First-principles data

CuI, two-dimensional (2D) nanosheet, +1.5% in-plane uniaxial strain perpendicular to the shortest lattice vector by PBEsol+D3(BJ) => elastic strain energy 0.864 meV/atom, uniaxial stress as force per unit width (positive for tension) 0.570 N/m
Nb2W2SSe7 (space group P3m1) by PBE+D3(BJ) => E_f -0.73 eV/atom
HfZrS4, two-dimensional (2D) nanosheet by HSE06@PBE => E_vac − E_VBM 6.88 eV
Ni3Zn (space group Pm-3m), on the lattice of Ni3Si by MACE-MPA-0 (machine-learned potential) => polycrystalline P-wave velocity 6.103 km/s, shear sound speed (polycrystalline) 3.018 km/s, Debye temperature (elastic) 456.7 K
Sn7Si5 (space group P3m1) by DFT (PBE) => cell volume per atom 29.7 Å3/atom
Ni3S2 (space group R32) by rev-vdW-DF2 => cell volume per atom 13.2 Å3/atom; vs measured: volume = 13.60 Å³/atom (diffraction)
NbMoSe3Te (space group P3m1), (0001) biaxial strain, ε = -0.8% by PBE+D3(BJ) => theoretical energy band gap 0.00 eV
SnPt2Se6 (space group P-3m1), uniaxial strain ε = +1% along [0001] by PBE+D3(BJ) => mean density of states in a window of roughly ±0.2 eV centred on E_F 0.162 states/eV per atom, elastic strain energy 0.173 meV/atom, stress along the uniaxial loading direction (positive for tension) 0.286 GPa
AlB5P6 (space group Amm2) by PET-OMat-S+D3(BJ) (machine-learned potential) => lowest Γ-point phonon frequency excluding acoustic modes (imaginary reported as negative) -195.4 cm⁻¹
HfVSe4, two-dimensional (2D) nanosheet, +1% uniaxial strain along the shortest lattice vector by DFT (PBEsol) => unit-cell edge length a 3.549 Å, cell length b 6.091 Å, mean nearest-neighbour distance 2.542 Å, distance between the outermost atomic planes 3.215 Å, smallest first-neighbour distance of hafnium 2.627 Å, distance from hafnium to the furthest atom in its first coordination sphere 2.630 Å
Ba2ZrTiO6 (space group P4mm) by DFT (PBE) => energy difference ΔE with respect to the P4/mmm phase 3.97 meV/atom
WMoS2Se2 (space group P-6m2) by PBEsol+D3(BJ)-ATM => incompressibility 73 GPa
In2SeS (space group P-6m2) by PBE+D3 => E_f -0.60 eV/atom
K2MgGeO4 (space group F-43m), in the K2MgSnO4 lattice by HSE06@PBE => theoretical energy band gap 3.46 eV
LiPbSi (space group P63/mmc) by DFT (PBEsol) (remark: doubtful; without LO-TO splitting) => highest optical phonon frequency at Γ 314 cm⁻¹
GaAl2Sb3 (space group I-4m2), +0.5% uniaxial strain along [001] by DFT (PBEsol) => theoretical energy band gap 0.69 eV
SnSe2, two-dimensional (2D) nanosheet, in the SnS2 lattice by DFT (r2SCAN) => electron affinity (EA) 4.96 eV
HfTi3O8 (space group Pmmm) by GFN1-xTB (tight binding) => harmonic average of the effective mass of holes over crystal directions 0.808 m0
HfNbC2 (space group P4/mmm), +0.8% biaxial strain in the (100) plane by PET-MAD-S 1.6 (machine-learned potential) => cell volume per atom 11.9 Å3/atom
La2MnAlO6 (space group P4/mmm), at 8 GPa by DFT (PBEsol) => magnetization M 0.33 μ_B/atom
In2GaP3 (space group Imm2) by DFT (PBE) => theoretical direct gap E_g,dir 0.916 eV
WSeTe (space group P63mc) by hybrid DFT (HSE06) => theoretical energy band gap 1.11 eV
Cd3Se2Te (space group Cmc21), uniaxial strain ε = -2.4% along [100] by DFT (r2SCAN) => elastic strain energy 2.359 meV/atom, stress along the uniaxial loading direction (positive for tension) -1.028 GPa
InSb by hybrid DFT (HSE06) => theoretical direct gap E_g,dir 0.276 eV; vs measured: band gap = 0.18 eV (cubic, 300 K)